DFT results

Formula, Symmetry, System, observed, Functional, Calculated band gap [eV]
rutile tin dioxide, #136, -, band gap 3.6 eV (bulk), GGA-PBE, 0.81
cesium chromium tribromide, #12, -, -, GGA-PBEsol, 0.00
Si4 Ta1 Ti3, #47, -, -, GGA-PBEsol, 0.00
Al1 In3 N4, #6, uniaxially strained by -2% along [100], -, mBJ, 1.48
Ge1 N4 Si2, #6, -, -, r²SCAN, 4.01
Al3 N4 Sc1, #9, -, -, r2SCANh, 4.94
Mo1 Nb1 Si8 W2, #10, -, -, LDA, 0.00
Cr2 K1 La1 O6, #123, at 4 gigapascals, -, r²SCAN, 0.00
Ta6Mo, C2/m, +2% uniaxial strain along [010], -, GGA-PBE, 0.00
Al2AsSb, R3m, -, -, GGA-PBE, 0.52
Hf2 Pt1 S8 Sn1, #10, "-2.4% strain along [100], no Poisson relaxation", -, HSE06@PBE, 1.42
PdSbI, Pca21, -, -, rev-vdW-DF2, 0.00
C2 Si1, #156, -2.4% isotropic strain within the (0001) plane, -, GGA-PBE, 1.00
21R-silicon carbide, -, -0.8% isotropic strain within the (0001) plane, "unstrained SiC (21R, R3m): band gap 2.86 eV (exciton energy gap, at 4.2 or 6 K)", GGA-PBEsol, 1.69
TaNb7N8, Pmm2, -, -, TPSS, 0.00
cubic HfO2, Fm-3m, at 3 GPa, HfO2 (phase not stated) at ambient pressure: band gap 5.9 eV, HSE06, 5.45
niobium pentoxide, #139, -, Nb2O5 (U3O8 type): band gap 3.3 eV, HSEsol, 2.30
In5 N6 Y1, #164, -, -, GW (G0W0@PBE), 0.81
In3AlN2Sb2, Cmm2, at 3 GPa, -, r²SCAN, 0.00
tetragonal strontium disilicide, -, -, "SrSi2 (P4332): band gap 0.04 eV (polycrystal, electrical transport)", GGA-PBE, 0.00
Mg2 O5 Zn3, #44, uniaxially strained by -4.5% along [100], "Zn0.6Mg0.4O (alloy, wurtzite, P63mc): optical gap 4.35 eV (film, 298 K, direct-gap plot, excitonic edge, barrier layer, optical transmittance)", HSE06@PBE, 3.30
zinc sulfide, #186, in the ZnSe lattice, "unstrained ZnS (sphalerite, F-43m): band gap 3.7 eV (0 K)", PBE0@PBE, 3.17
B1 cesium hydride, -, -, band gap 4.4 eV (at zero pressure), GGA-PBEsol, 2.07
beta-silicon nitride, #176, -, "Si3N4 (Fd-3m): band gap 4.85 eV (powder, soft X-ray emission and absorption)", GGA-PBE, 4.31